GLLB-SC predicts that a sheet of In₂PBr (+2.4% biaxial strain in its plane) (remark: doubtful: the k-points may have missed a band edge, or a crossing of bands) has a calculated energy band gap of 0.51 eV. vdW-DF-cx gives strontium magnesium fluoride (P4/nmm, tetragonal) an average volume per atom of 13.3 A^3/atom. As measured, SrMgF4 (P21) has a volume of 13.31 Å³/atom (298 K, diffraction). rigid-ion Morse (force field) gives Ruddlesden-Popper strontium orthostannate (I4/mmm, tetragonal) (-0.5% biaxial strain in the (001) plane) an average volume per atom of 14.9 A^3/atom. PET-OMAD-S (machine-learned potential) gives ordered Sn₀.₅Ge₀.₅S₂ (I-4, tetragonal) an average volume per atom of 25.5 A^3/atom. PBEsol predicts that KCaCO₃F (P-6m2, hexagonal) (-3.6% biaxial strain in the (0001) plane) has a (0001) out-of-plane strain of 1.911 %. LDA gives BiTiO₃ (Pm-3m, cubic) (at 2 GPa) a D(E) averaged from about 0.2 eV below to about 0.2 eV above EF of 0.444 states/eV per atom. MACE-MPA-0 (machine-learned potential) gives Ti₃IrSi₄ (Pm, monoclinic) (-1% biaxial strain in the (001) plane) an average volume per atom of 14.2 A^3/atom. PBE0@PBE gives NaBiZr₂O₆ (Fm-3m, cubic) a calculated energy band gap of 2.94 eV. PBE predicts that Cd₃Be₃SSe₅ (P3m1, trigonal) (-1.5% biaxial strain in the (0001) plane) has an electron band mass of 0.15 m_0. PBE gives face-centered cubic nickel a net magnetization of 0.66 μB per atom. In experiments on it, the saturation moment per atom is 0.616 μB (near 0 K). LAK gives ordered Sc₀.₅In₀.₅N (P4/mmm, tetragonal) (-0.5% uniaxial strain along [110]) an electron band mass of 0.15 m_0. PBE gives Cd2HgTe3 (P3m1) (remark: doubtful: the gap is so narrow that the bands may be crossed or inverted) a calculated energy band gap of 0.04 eV.